Calculated properties

Calculations on LiFeHf$_{2}$O$_{6}$ (R3) with PBEsol+SOC yield a maximum site-projected spin moment of 3.996 μ_B and a largest orbital moment magnitude on any atom of 0.016 μ_B.
Calculations on palmierite-type Ba3Nb2O8 (R-3m) (-1% biaxial strain in the (10-10) plane) with HSE06+BSE yield a binding energy E$_{b}$ of the lowest-energy direct exciton of 1.218 eV, a lowest bright exciton energy of 5.133 eV and a refractive index at λ = 589 nm from the Bethe–Salpeter equation of 1.994.
With rev-vdW-DF2, we obtain for Li$_{2}$PtAl (F-43m) a volume of 13.7 Å^3/atom. Experiment gives it a volume of 13.47 Å³/atom (diffraction).
Calculations on Lu2C3N6 (C2/m) with DFT-PBEsol yield a wavenumber of the lowest-lying optical phonon at the Brillouin zone centre (negative if imaginary) of 83.90 cm^-1, an average electronic part of the relative permittivity of 4.792 and a direction-averaged n(0) of 2.189.